NaLi3H8N4 (C2) (external pressure of 1.5 GPa) was studied in PET-MAD-S 1.6+D3(BJ) (machine-learned potential), where its volume equals 8.1 Å³/atom. CsMo2Se6 (Fd-3m) was studied in SevenNet-0 (machine-learned potential), where its volume equals 31.4 Å³/atom. Ni3MnGeO7 (P63) was studied in PBE+U, where its volume equals 10.7 Å³/atom. LaYFe2O6 (P4/mmm) was studied in DFT-PBE, where its volume equals 11.2 Å³/atom. Within DFT-PBE, TaMo2CN2 (Amm2) is found to have a volume of 10.5 Å³/atom. CsAgP2S6 (Imm2) was studied in DFT-PBE (remark: doubtful: it relaxed to a cell whose proportions differ from the given one's by over 8%), where its volume equals 34.6 Å³/atom. When WS2 (R3m) at ambient pressure is measured, the volume is 17.74 Å³/atom (diffraction). Within GFN1-xTB (tight binding), 3R-tungsten disulfide (R3m) (external pressure of 4.5 GPa) is found to have a volume of 15.9 Å³/atom. IrPtSi2 (P21/m) (+2% (010) biaxial strain) was studied in DFT-PBE, where its volume equals 15.2 Å³/atom. CoPt2Ni (Cm) was studied in PET-OMat-S (machine-learned potential), where its volume equals 13.4 Å³/atom. CoCuAl (F-43m) (+1% (111) biaxial strain) was studied in DFT-PBE, where its volume equals 14.3 Å³/atom. Within PET-OMAD-S (machine-learned potential), hafnium carbide (P63/mmc) is found to have a volume of 14.7 Å³/atom. Li2NbVO6 (R3) was studied in DFT-PBEsol, where its volume equals 10.3 Å³/atom.